First-principles data

trigonal WSSe (P-3m1) by DFT-LDA -> calculated band gap 0.65 eV [observed: WSSe (P3m1): optical gap 1.84 eV (film, 1 layer, photoluminescence band centre)]
rhombohedral CdSn3S2Se2 (R-3m), +1% biaxial strain in (0001), no Poisson relaxation by DFT-LDA -> calculated band gap 0.00 eV
cubic LaOF (F-43m) by rSCAN -> calculated band gap 5.42 eV
SnSSe (C2), C2 order by HSE -> calculated band gap 2.46 eV [observed: SnSSe (alloy, P-3m1): band gap 1.59 eV (nanostructure, diffuse reflectance)]